DFT results

We ran WC on LiCsClBr [R3m] and found that its volume is 29.3 Å3/atom.
We ran RPBE on MgCu2-type Al2Sr [Fd-3m] and found that its volume is 24.0 Å3/atom.
When tetragonal perovskite SnSrO3 (+1.5% uniaxial strain along [001]) is calculated with rigid-ion Morse (force field), the strain energy per atom is 2.115 meV atom⁻¹ and the tension-positive uniaxial stress is 3.311 GPa.
When SnSi7Ge8 [Cm] (+1.2% biaxial strain in the (100) plane) is calculated with LDA (remark: doubtful: the gap is so narrow that the bands may be inverted), the directional harmonic mean hole mass ⟨1/mh*⟩⁻¹ is 0.097 m_e.
When NbWAl [P-6m2] is calculated with PBEsol, the crystal density is 10.24 g/cm³, the mean nearest-neighbour (NN) spacing is 2.667 Å, the length of lattice vector a is 4.596 Å, the unit cell dimension c is 2.692 Å and the average Nb-site bond length (11 nearest neighbors) is 2.836 Å.
When ZrBaS3 [Pnma] (on the lattice of BaZrSe3) is calculated with PET-OMAD-S (machine-learned potential), the bulk elastic modulus is 30 GPa.
When Al2BiLaO6 [R32] is calculated with SevenNet-l3i5 (machine-learned potential), the minimum optical phonon frequency ω_min at the Γ point (imaginary modes negative) is -89.28 1/cm.
We ran PBEsol on hexagonal MnSb and found that its volume is 18.8 Å3/atom. When it is measured, the volume is 21.26 Å³/atom (diffraction).
When Ni3Pt3Fe2 [P4mm] (+2% uniaxial strain along [001]) is calculated with AM05, the net magnetization is 1.14 μB/atom.
When hexagonal NiS (started as P-3m1) is calculated with r²SCAN, the volume is 13.2 Å3/atom. Measurements on it find a volume of 13.71 Å³/atom (300 K, diffraction).
We ran SevenNet-0 (machine-learned potential) on Al2ScInN4 [P-42m] and found that its bulk elastic modulus is 167 GPa.
We ran r²SCAN on CoMnSc [Imma] (remark: not the ground state) and found that its electronic density of states near the Fermi level (within about 0.2 eV) is 0.797 states/eV per atom, its spin polarization ratio near the Fermi energy is -22.26 % and its largest single-site spin moment (m_max) is 1.887 μB.
We ran AM05 on TiAl2CaO6 [P4/mmm] (remark: doubtful: it includes the strain energy of another functional's geometry) and found that its E_form is -2.78 eV/atom.
We ran PBEsol on Li4Fe3NiO8 [R-3m] and found that its length of lattice vector a is 5.639 Å, its unit cell dimension c is 14.07 Å, its crystal density is 4.910 g/cm³ and its mean nearest-neighbour (NN) spacing is 1.962 Å.
We ran PBEsol on SnGeSiS6 [P2] and found that its volume is 29.9 Å3/atom.
When Al7Co4Rh [Pmmm] is calculated with SevenNet-l3i5 (machine-learned potential) (remark: without LO-TO splitting), the highest-frequency Γ mode without LO–TO splitting is 424 1/cm.